Within r²SCAN+D4, As₆O₅Cl₈ (space group No. 1) is found to have a computed Eg (direct) of 4.05 eV.
Pb₂PdBr₆ (space group No. 14) was studied in HSE06, where its computed Eg (direct) equals 2.52 eV.
Rb₂TlLuF₆ (space group No. 4) was studied in HSE06, where its computed Eg (direct) equals 6.45 eV and its ρ_calc equals 5.05 g/cm³.
Within HSE06, ilmenite-type NiMnO3 (space group R-3) is found to have a computed Eg (direct) of 3.42 eV. When NiMnO3 (rhombohedral, R-3) is measured, the band gap is 2.2 eV (nanostructure, UV-visible absorption).
Cs₂CoO₃ (space group No. 63) was studied in HSE06, where its computed Eg (direct) equals 3.07 eV and its ρ_calc equals 4.55 g/cm³.
Hf4O5S3 (space group R3) was studied in HSE06, where its computed Eg (direct) equals 4.64 eV.
CdSi₂As₂ (space group No. 1) was studied in HSE06, where its computed Eg (direct) equals 1.63 eV.
Within PBE, Tl₂BiF₅ (space group No. 15) is found to have a computed Eg (direct) of 3.83 eV.
Tl2TiWO6 (space group R3m) was studied in HSE06, where its computed Eg (direct) equals 2.72 eV, its ρ_calc equals 9.01 g/cm³ and its energy above the convex hull of competing phases equals 180 meV atom⁻¹.
Mn2ZnSb2 (space group P42/nmc) was studied in HSE06, where its computed Eg (direct) equals 1.31 eV.
Within HSE06, MoNCl3 (space group P-1) is found to have a computed Eg (direct) of 2.71 eV.
Within HSE06, CsYSe2 (space group P63/mmc) is found to have a computed Eg (direct) of 3.49 eV.